First-principles data

orthorhombic perovskite TiBaO<sub>3</sub>, (010) in-plane biaxial strain of -1.5%
functional: DFT-PBEsol
static relative permittivity: 90.0
experiment: unstrained TiBaO3 (orthorhombic, Amm2): static permittivity 800 (213 to 268 K, approximate, below 1e8 Hz)

orthorhombic ZnCdSSe (space group Pmm2)
functional: GW (G₀W₀@PBEsol)
calculated direct band gap: 1.555 eV
experiment: Cd0.5Zn0.5S0.5Se0.5 (wurtzite, P63mc): band gap 2.45 eV (film, 300 K, optical transmission)

TeSe5 (space group C2)
functional: rSCAN
remark: doubtful: it includes the strain energy of another functional's geometry
formation enthalpy: 0.05 eV per atom

cubic CaSi<sub>2</sub> (space group Fm-3m)
functional: LAK
average volume per atom: 24.6 Å^3/atom
experiment: CaSi2 (P-3m1): volume 22.25 Å³/atom (diffraction)

hexagonal ZnAgN (space group P6<sub>3</sub>/mmc)
functional: DFT-PBEsol
length of lattice vector a: 3.359 angstrom
c-axis lattice parameter: 8.087 angstrom
density ρ: 7.871 g cm⁻³
average nearest-neighbor distance ⟨d<sub>NN</sub>⟩: 2.227 angstrom

Mg6S4SeTe (space group P3m1)
functional: DFT-PBEsol
formation enthalpy: -1.26 eV per atom

rhombohedral AgLuH<sub>2</sub>F<sub>2</sub> (space group R3m)
functional: PBE+D3(BJ)
hole effective mass m<sub>h</sub>* harmonically averaged over directions: 0.551 m_e

hexagonal RuMnAs (space group P-62m), (0001) in-plane biaxial strain of +3%
functional: DFT-PBEsol
average volume per atom: 14.5 Å^3/atom
experiment: unstrained RuMnAs (P-62m): volume 14.76 Å³/atom (diffraction)

Mo<sub>2</sub>S<sub>3</sub>Te, ultrathin sheet, biaxial strain ε<sub>∥</sub> = +1.5%
functional: DFT (r2SCAN)
E<sub>vac</sub> − E<sub>CBM</sub>: 4.32 eV

SnSe<sub>2</sub>, ultrathin sheet, biaxial strain ε<sub>∥</sub> = +1.2%
functional: DFT-PBE
average nearest-neighbor distance ⟨d<sub>NN</sub>⟩: 2.759 angstrom
separation of the outermost nuclei along the surface normal: 3.162 angstrom
shortest Sn–neighbor distance in the first coordination shell: 2.759 angstrom
longest Sn bond length in the first coordination shell: 2.759 angstrom

FeCo4Ni3 (space group P-4m2)
functional: DFT-PBE
calculated band gap E<sub>g</sub>: 0.00 eV

Ge5SiP6 (space group Cm), +2.4% uniaxial strain along [100], other dimensions held
functional: PBE+D3(BJ)
remark: doubtful: the gap is so narrow that the bands may be inverted
m<sub>e</sub>*: 0.29 m_e